Calculated properties

MN15 predicts that Cu4HfZrSe6 in Pm (+1.6% uniaxial strain along [010]) has a calculated minimum direct band gap of 2.820 eV.
GGA-PBEsol predicts that UMn2Sn2 in I4/mmm (remark: not the ground state) has a C33 of 132.1 GPa, a C44 of 45.69 GPa, a highest spin magnetic moment among all atomic sites of 2.423 Bohr magnetons and a Hill-averaged Poisson ratio of 0.377.
r²SCAN predicts that ZnN2 in C2/m (remark: doubtful) has a unit-cell parameter c of 6.222 angstrom.
HSE predicts that CsK2OCl in P4/mbm has a calculated band gap of 1.95 eV.
HSE gives PbPd6Bi in P4/mmm (remark: doubtful: the k-mesh, or the interpolation on it, may be too coarse) a mean density of states in a window of roughly ±0.2 eV centred on EF of 0.253 states/eV per atom.
HSE gives Rb2PuO2Cl4 in C2/m (+2.4% biaxial strain in the (001) plane) a highest spin magnetic moment among all atomic sites of 2.249 Bohr magnetons.
PET-OMAD-S (machine-learned potential) predicts that AlBiS2 in P2/c has an E_f of -0.81 eV per atom.
r²SCAN gives HfTi2Mo2N5 in R-3m a cell length a of 3.053 angstrom, a unit-cell parameter c of 37.76 angstrom, a calculated density of 8.761 g/cc and an average distance from each atom to its closest neighbor of 2.155 angstrom.
r²SCAN predicts that HfTa4C4P in I4/mmm has a mean atomic volume of 12.4 Å3/atom.
r²SCAN gives YCo2NiGa4 in R-3m (-1% uniaxial strain along [0001]) a cell length a of 4.025 angstrom, a unit-cell parameter c of 25.25 angstrom, a calculated density of 7.654 g/cc, an average distance from each atom to its closest neighbor of 2.484 angstrom, a shortest center-to-vertex distance in the Y coordination polyhedron of 2.930 angstrom and a maximum distance from Y to its first-shell neighbors of 2.930 angstrom.
AM05 gives CdPbAs2 in I-42d an E_f of 0.05 eV per atom.
r²SCAN predicts that PdSn in P6/mmm (remark: doubtful) has a mean density of states in a window of roughly ±0.2 eV centred on EF of 0.542 states/eV per atom.
r²SCAN predicts that Pt3AuCd4 in P4/mmm has a mean atomic volume of 17.6 Å3/atom.
SevenNet-l3i5+D3(BJ) (machine-learned potential) gives CsCdIrCl6 in P312 a C11 of 34.88 GPa, a C12 of 21.96 GPa, a C13 of 15.09 GPa, a C33 of 21.52 GPa and a C44 of 4.27 GPa.
As measured, CoPt (P4/mmm) has a volume of 13.34 Å³/atom (diffraction). GGA-PBEsol gives CoPt in P4/nmm a mean atomic volume of 12.9 Å3/atom.
HSE predicts that Cs2TlBr3 in Immm has a calculated minimum direct band gap of 4.750 eV.